First-principles data

## rhombohedral LaAlO3 (R-3c), +2.4% uniaxial strain along [1-100]
PBEsol results
frequency of the lowest Γ-point optical mode (negative values denote imaginary frequencies): 40.68 cm⁻¹
average κL at 300 K: 8.111 W/(m K)
basal-plane (⊥ c) lattice thermal conductivity at T = 300 K: 7.644 W/(m K)
κL,c(300 K): 9.045 W/(m K)
isotopically pure lattice thermal conductivity κ_pure at 300 K, averaged over x, y and z: 8.116 W/(m K)
experiment: unstrained LaAlO3 (R-3c): thermal conductivity = 0.32 W/(cm K), or 32 W/(m K) (single crystal, substrate at superconducting YBCO bolometer operating temperature), thermal conductivity = 9 W/(m K) (295 K), thermal conductivity = 11.5 W/(m K) (295 K, dc heated bar)